Simulation summary

Formula; Space group; System; Functional; Remark; Result; measured
tetragonal PbTiO3; P4mm, no. 99; at 7.5 gigapascals; DFT (PBEsol); -; average volume per atom 11.7 Å3/atom; PbTiO3 (P4mm) at ambient pressure: volume 12.67 Å³/atom (158 K, diffraction)
Ni; I4/mmm; -; r2SCAN+rVV10; -; net magnetic moment μ 0.67 μB per atom; Ni (Fm-3m): saturation moment per atom 0.62 μB (experimental value quoted from the CRC Handbook)
Pb2SeSO6; Pm; -; SCAN; -; hole effective mass mh* harmonically averaged over directions 1.909 m₀; -
rhombohedral Na4Rh2HgSi; R3m, no. 160; -; DFT (r2SCAN); -; N(E) within ~0.2 eV of EF 0.391 states/eV per atom; -
orthorhombic Ta2O5; Pmm2, no. 25; -; SevenNet-0 (machine-learned potential); doubtful; average volume per atom 12.8 Å3/atom; Ta2O5 (Pmmm): volume 12.73 Å³/atom (diffraction)
LiAlTi2O6; Pmm2; -; hybrid DFT (HSE06); -; theoretical direct band gap 4.824 eV; -
BaSrF4; P4/nmm; -; DFT (PBEsol); without LO-TO splitting; maximum zone-center phonon frequency (no LO-TO splitting) 352 cm-1; -
orthorhombic FeCo2Pt; Pmm2, no. 25; +0.8% uniaxial strain parallel to [010]; EAM (force field); -; average volume per atom 11.6 Å3/atom; -
orthorhombic Zn3S2Se; C222, no. 21; +1.2% uniaxial strain parallel to [010]; Stillinger-Weber (force field); doubtful: it relaxed to a cell whose proportions differ from the given one's by over 8%; "energy difference ΔE with respect to the unstrained lattice 0.275 meV/atom; stress along the uniaxial loading direction (positive for tension) 0.355 GPa"; -
trigonal CsKSnF6; P3m1, no. 156; -; DFT (LDA); -; average volume per atom 16.1 Å3/atom; -
OsPAs; Pmn21; -; DFT (PBE); -; "cell parameter a 2.997 Å; b lattice parameter 5.313 Å; length of lattice vector c 6.093 Å; calculated density 10.14 g/cc; mean nearest-neighbour distance 2.363 Å; shortest Os–neighbor distance in the first coordination shell 2.347 Å"; -
orthorhombic NbW2Si6; Fmmm, no. 69; -2% uniaxial strain parallel to [001]; DFT (PBEsol); -; average volume per atom 13.5 Å3/atom; -
rhombohedral Ni2Cu3; R-3m, no. 166; -; EAM (force field); -; average volume per atom 11.5 Å3/atom; -
α-MnTe; -; -; DFT (PBE); not the ground state; net magnetic moment μ 2.04 μB per atom; -
orthorhombic NbWMo2; Cmm2, no. 35; +1.5% uniaxial strain parallel to [100]; DFT (r2SCAN); -; "N(E) within ~0.2 eV of EF 0.456 states/eV per atom; average Fermi velocity 7.094 10⁵ m/s"; -
trigonal Na4Ga4SSe7; P3m1, no. 156; -; PBE+D3(BJ); -; average volume per atom 25.4 Å3/atom; -